DFT results

Compound & Space group & System & Theory & Remark & Result & measured \\
\hline
KCuHfTe3 & Cmcm & - & r2SCAN & - & density 6.23 g/cm3; cohesive energy of the solid 3.89 eV/atom; electronic DOS g(EF) 0.02 per eV per atom & - \\
RbBeTiF₇ & P3, No. 143 & - & r2SCAN+U & - & mean atomic volume 15.0 Å3/atom & - \\
CsCd₂Br₅ & P31m, No. 157 & - & r2SCAN & - & mean atomic volume 37.2 Å3/atom & - \\
TiCl₃ & C2/m, No. 12 & - & r2SCAN+rVV10 & - & mean atomic volume 23.7 Å3/atom & volume 23.39 Å³/atom (diffraction) \\
MnFeF₆ & P4/mmm, No. 123 & - & r2SCAN+U & - & heat of formation -2.66 eV/atom & - \\
Hf5BAs3 & P63/mcm & - & r2SCAN+rVV10 & - & magnetic moment 0.00 μ_B/atom & - \\
hexagonal NiSe & P63/mmc & - & r2SCAN & - & density 7.08 g/cm3; signed distance to the hull of all other phases (positive above) -13 meV atom⁻¹; cohesive energy of the solid 3.94 eV/atom & density 7.2 g/cm³ (hexagonal, 298 K); NiSe (phase not stated): cohesive energy 728 kJ/mol (heats of formation) \\
AcMnO₃ & Imma, No. 74 & - & r2SCAN+U & - & mean atomic volume 12.6 Å3/atom & - \\
FeTaO₄ & C2/m, No. 12 & - & r2SCAN & - & largest atomic magnetic moment 3.80 μ_B; saturation magnetisation μ_0M_s 0.00 T; energy advantage of parallel spin alignment over the best alternative arrangement -117 meV per magnetic atom & FeTaO4 (P42/mnm): ordered moment 2.96 μB (for Fe, 77 K) \\
Y₃Tc₅NiSi₆ & F222, No. 22 & - & PBEsol, Reuss's bound at 300 K & - & BR (300 K, PBEsol) 149 GPa & - \\
KTaCl₆ & Pmmn, No. 59 & - & r2SCAN+rVV10 & - & heat of formation -1.84 eV/atom & - \\
B₃AsO₆ & C2, No. 5 & - & r2SCAN & - & modulus of rigidity (G) 39 GPa; modulus of elasticity in tension 96 GPa & - \\
LaAuPb & P6₃mc, No. 186 & - & r2SCAN & - & mean atomic volume 27.3 Å3/atom & - \\
Li₃Mg₂Zr₂B₂ & P6̄m2, No. 187 & - & PBE & metallic, and in good metals electrons carry most of the heat & average sound velocity vm 3.17 km/s; longitudinal sound velocity along the fastest direction 7.37 km/s; minimum sound velocity over all directions 1.93 km/s; acoustic impedance Z (polycrystal) 14.9 MRayl; amorphous limit of the lattice thermal conductivity at 300 K from the Cahill model 0.85 W/(m K) & - \\
RbY₄Se₄ & I4/mmm, No. 139 & - & r2SCAN & - & mean atomic volume 28.9 Å3/atom & - \\
Li₂YGa & Fm3̄m, No. 225 & - & PBE & - & magnetic moment 0.00 μ_B/atom & - \\
tetragonal BaZn₂As₂ & - & without spin polarization & r2SCAN & - & mean atomic volume 23.0 Å3/atom & BaZn2As2 (Pnma): volume 23.19 Å³/atom (diffraction) \\
SmCuS₂ & P2₁/c, No. 14 & - & HSE06 & 4f levels left out & calculated band-gap energy 2.10 eV & - \\
MnFeF₄ & I4₁md, No. 109 & - & r2SCAN+U & - & heat of formation -2.74 eV/atom & - \\
RbInTe₂ & I4/mcm, No. 140 & - & r2SCAN & - & magnetic moment 0.00 μ_B/atom & - \\
LiMnF₄ & P1, No. 1 & - & r2SCAN+U & - & density 2.01 g/cm3; signed distance to the hull of all other phases (positive above) 108 meV atom⁻¹ & - \\
NiV4S8 & P-1 & - & r2SCAN & - & density 3.92 g/cm3; signed distance to the hull of all other phases (positive above) 18 meV atom⁻¹; cohesive energy of the solid 4.65 eV/atom; electronic DOS g(EF) 0.18 per eV per atom & - \\
TlBiSe₂ & P3̄m1, No. 164 & - & r2SCAN+rVV10 & - & heat of formation -0.44 eV/atom & - \\
SrLu₂O₄ & Fd3̄m, No. 227 & - & HSE06 & - & magnetic moment 0.00 μ_B/atom & - \\
PON & P3₂, No. 145 & - & r2SCAN & - & heat of formation -1.26 eV/atom & PON (alloy, I-42d): formation enthalpy -371.7 kJ/mol (298 K, high-temperature solution calorimetry in sodium molybdate melt) \\
Ti₄W₃Os₅Si₆ & C2, No. 5 & - & PBE & - & density 11.85 g/cm3; signed distance to the hull of all other phases (positive above) 44 meV atom⁻¹; cohesive energy of the solid 6.98 eV/atom; electronic DOS g(EF) 0.44 per eV per atom & - \\
As₂Te₃ & Cm, No. 8 & - & rev-vdW-DF2 & - & mean atomic volume 29.6 Å3/atom & As2Te3 (C2/m): volume 28.47 Å³/atom (diffraction) \\
Cs2AuTaS4 & Fddd & - & HSEsol & - & calculated band-gap energy 3.14 eV & - \\
LiGeSbO₄ & P2₁, No. 4 & - & r2SCAN+U & - & mean atomic volume 14.6 Å3/atom & - \\
Rb₂TiTeS₂ & Cmcm, No. 63 & - & HSE06 with spin-orbit coupling & - & calculated band-gap energy 1.63 eV & - \\
NaOH·4H₂O & Pm, No. 6 & - & r2SCAN+rVV10 & - & density 1.56 g/cm3; signed distance to the hull of all other phases (positive above) 35 meV atom⁻¹; cohesive energy of the solid 3.56 eV/atom & - \\
Rb₂Al₂Se₃S & C2, No. 5 & - & HSEsol & - & calculated minimum vertical gap between the valence and conduction bands 3.10 eV; density 3.60 g/cm3; signed distance to the hull of all other phases (positive above) 73 meV atom⁻¹ & - \\